{"formula": "AgAlO2 (silver aluminium oxide)", "sg": "#33", "case": "(1 0 0) face, t_film = 8.0 Å", "observed": "bulk AgAlO2 (Pna21): band gap 2.95 eV (powder)", "xc": "HSE06", "computed band gap [eV]": 2.21}
{"formula": "Ir7Rh", "sg": "#225", "case": "neutral iridium monovacancy (next to 12 Ir), calculated in a cell of 32 atoms", "xc": "HSE06", "density of states within about 0.4 eV of the Fermi level [states/eV per atom]": 0.733}
{"formula": "Fr2AlSb2", "sg": "C2/c", "case": "neutral Al-on-Sb antisite, 30-atom cell, from the pure elements", "xc": "r2SCAN+D3(BJ)-ATM", "remark": "doubtful: it includes the strain energy of another functional's geometry", "formation energy [eV]": 0.77}
{"formula": "Sc5Se4S", "sg": "#87", "case": "chlorine at the selenium position, 1 of 12 replaced", "xc": "PBEsol", "density of states within about 0.4 eV of the Fermi level [states/eV per atom]": 0.540}
{"formula": "W3MoS3Te5", "sg": "#1", "case": "neutral tellurium monovacancy (site 3 of 5), calculated in a cell of 24 atoms", "xc": "r2SCAN+rVV10", "mean outward shift of the defect site's first shell of neighbours [Å]": -0.080, "largest shift of a host atom [Å]": 0.120}
{"formula": "NiAl2", "sg": "#139", "xc": "PBEsol", "volume [Å³/atom]": 14.8}
{"formula": "RuPt4Cu2Al", "sg": "P4/mmm", "xc": "r2SCAN+SOC", "density of states within about 0.4 eV of the Fermi level [states/eV per atom]": 0.855}
{"formula": "Au2AgZn4", "sg": "#166", "case": "(10-11) face, t_film = 3.7 Å", "xc": "PBEsol", "surface energy [J/m2]": 1.03}
{"formula": "CdHg4SeTe4", "sg": "#44", "case": "(0 1 0) face, t_film = 9.1 Å", "xc": "PBEsol", "computed band gap [eV]": 0.64}
{"formula": "Cd3ZnS2Se2", "sg": "#38", "case": "(0 1 0) face, t_film = 15.8 Å", "xc": "PBEsol", "electron affinity [eV]": 4.15}
{"formula": "MnPtF6", "sg": "R-3", "xc": "HSE12s", "remark": "not the ground state", "net magnetic moment [μB/atom]": 0.62}
{"formula": "FePt3Ni4", "sg": "#71", "xc": "HSE06", "density of states within about 0.2 eV of the Fermi level [states/eV per atom]": 0.286, "spin polarisation near the Fermi level [%]": -35.44, "largest spin moment on one atom [μB]": 3.651}
{"formula": "C15 TiCo2", "xc": "HSE06", "density of states within about 0.4 eV of the Fermi level [states/eV per atom]": 0.909}
{"formula": "CaMgNiGe2", "sg": "I-4m2", "case": "Zr substituting for Ca, 1 in 5", "xc": "PBEsol", "substitution energy [eV]": 0.15}
{"formula": "TaTi5In2", "sg": "#139", "xc": "r2SCAN+rVV10+SOC", "formation energy [eV/atom]": -0.17}
{"formula": "BaCu2Sb2Se6", "sg": "P-1", "case": "(010) surface, 20.4 Å film", "xc": "PET-OMat-S (machine-learned potential)", "surface energy [J/m2]": 0.07}
{"formula": "MnNi6Zn", "sg": "#123", "case": "indium at the zinc position, 1 of 4 replaced", "xc": "r²SCAN", "remark": "doubtful", "substitution energy [eV]": 0.45}
{"formula": "Cu6Zn5Al", "sg": "#12", "xc": "r²SCAN", "density of states within about 0.4 eV of the Fermi level [states/eV per atom]": 0.221}
{"formula": "WPt2", "sg": "#71", "case": "(0 1 0) face, t_film = 7.9 Å", "xc": "r²SCAN", "surface energy [J/m2]": 3.12}
{"formula": "Mg2SiO4 (dimagnesium silicate)", "sg": "#164", "case": "zinc at the silicon position, 1 of 6 replaced", "xc": "HSE06", "lattice constant a [Å]": 5.944, "lattice constant c [Å]": 4.864, "mean distance from the doped site to its 4 nearest neighbours [Å]": 1.903, "change in volume per atom [%]": 1.766}
{"formula": "BaRuPtO6", "sg": "#149", "case": "(11-20) face, t_film = 10.5 Å", "xc": "PBEsol", "net magnetic moment [μB/atom]": 0.11}
{"formula": "FeInGaO4", "sg": "#74", "xc": "TM", "density of states within about 0.4 eV of the Fermi level [states/eV per atom]": 0.139, "spin polarisation near the Fermi level [%]": -18.58, "largest spin moment on one atom [μB]": 0.026}
{"formula": "FrLiPo", "sg": "#129", "case": "(1 0 0) face, t_film = 7.7 Å", "xc": "PET-MAD-S 1.6 (machine-learned potential)", "surface energy [J/m2]": 0.29}
{"formula": "Cu2HgSiS2Te2", "sg": "#5", "case": "bromine at the sulfur position, 1 of 8 replaced", "xc": "HSE06", "computed widest gap near the Fermi level [eV]": 0.904, "computed gap between filled and empty levels [eV]": 0.000}